Computed values

compound & symmetry & case & method & remark & E_f [eV atom⁻¹] & measured \\
\hline
Sb4SSe2Te3 & Cm & sheet, 1 layer & PET-OMat-S+D3(BJ) (machine-learned potential) & - & -0.1 & - \\
high-temperature clinoenstatite (MgSiO3) & C2/c & - & MACE-MPA-0+D3(BJ) (machine-learned potential) & - & -3.0 & MgSiO3 (enstatite (α1), Pbca): formation enthalpy = -1550 kJ/mol (298 K) \\
SnGeBi4Se8 & Cm & two-dimensional (2D) nanosheet, 1 monolayer & r²SCAN+D3(BJ) & - & -0.3 & - \\
Ti3Ta3Al2C4 & P3m1 & - & DFT (PBE) & - & -0.8 & - \\
InGaAl2O6 & Cm & - & DFT (PBE) & doubtful: it includes the strain energy of another functional's geometry & -2.2 & - \\
ordered Mg0.6Zn0.4O & I4/mmm & - & DFT (PBEsol) & - & -2.2 & - \\
VSn2S6 & C2/m & two-dimensional (2D) nanosheet, 1 monolayer & DFT-LDA & doubtful: it includes the strain energy of another functional's geometry & -0.5 & - \\
Hf3SnSi2Ge2O16 & Pmm2 & - & DFT (PBE) & - & -2.4 & - \\
RbC8 & P6/mmm & - & PET-MAD-S 1.6 (machine-learned potential) & - & -0.1 & RbC8 (Fddd): formation enthalpy = -11.6 kcal/mol, or -0.0559 eV/atom (298 K) \\
ordered Ge0.8Sn0.1Si0.1 & Cm & - & PET-MAD-S 1.6 (machine-learned potential) & - & 0.0 & - \\
Si2N2O & Cmc21 & - & PW91 & doubtful: it includes the strain energy of another functional's geometry & -1.7 & formation enthalpy = -888 kJ/mol, or -1.84 eV/atom (powder, 298.15 K, Knudsen-cell mass spectrometry) \\
Zr2WMoAl12 & Pmmm & - & DFT (PBEsol) & - & -0.3 & - \\